DFT results

| Crystal | Symmetry | Case | Functional | Remark | Result | experiment |
|---|---|---|---|---|---|---|
| rhombohedral SrZrO2(11-20) surface | R3m, rhombohedral | 5.5 Å thick film | DFT (r2SCAN) | - | electron affinity χ 2.53 eV | - |
| monoclinic TaSn3Se8 | P2/m, monoclinic | neutral Sn(i), 24-atom supercell, referenced to the pure elements | SevenNet-0 (machine-learned potential) | doubtful: it includes the strain energy of another functional's geometry | energy of formation 0.83 eV | - |
| 4H-tin(IV) sulfide | - | sheet, 2L | hybrid DFT (HSE06) | - | computed electronic band gap 2.35 eV | bulk SnS2 (4-layer polytype, P63mc): band gap = 2.22 eV (optical absorption) |
| iron monoaluminide | - | (110) film, ≈8 Å thick, Al → Co substitution at the outermost Al sites | DFT (r2SCAN) | - | DOS within ~0.2 eV of EF 0.784 states/eV per atom; spin polarization near EF -58.39 %; largest local magnetic moment (spin contribution) 2.988 μB | - |
| TaAs2 | C2/m | (001) surface, 6.7 Å film | DFT-PBEsol | - | E_surf 2.07 J/m² | - |
| tetragonal Nb3MoCN2 | I4mm, tetragonal | neutral V(Nb) (5-fold site), cell size N_atoms = 35 | DFT (r2SCAN) | - | DOS within ~0.4 eV of EF 0.492 states/eV per atom | - |
| hexagonal NbWTe4 | P-6m2, hexagonal | neutral W(Te) (next to 3 W), 24-atom supercell, referenced to the pure elements | PET-OMAD-S (machine-learned potential) | doubtful: it includes the strain energy of another functional's geometry | energy of formation 4.15 eV | - |
| ZrHf2TiO8 | P-1 | - | hybrid DFT (HSE06) | doubtful: it includes the strain energy of another functional's geometry | alloy formation enthalpy from the C2/m parent compounds ZrTi3O8 and ZrHf3O8 13.08 meV/atom | - |
| α-germanium monoselenide | - | sheet, 3L | rev-vdW-DF2 | doubtful | mh* (harmonic average over directions) 0.243 mₑ | - |
| orthorhombic In2GaP2As(0 1 0) surface | Imm2, orthorhombic | 6.2 Å thick film | PBE+D3(BJ) | - | electron affinity χ 4.62 eV | - |
| fcc titanium(1 1 0) surface | - | 17.2 Å thick film | DFT-PBEsol | - | E_surf 2.07 J/m² | Ti (phase not stated): mean surface energy = 1.69 J/m² (at the melting point) |
| CrCo3S4Br4 | - | sheet | DFT-PBEsol | - | DOS within ~0.4 eV of EF 0.360 states/eV per atom; spin polarization near EF 7.40 %; largest local magnetic moment (spin contribution) 2.727 μB | - |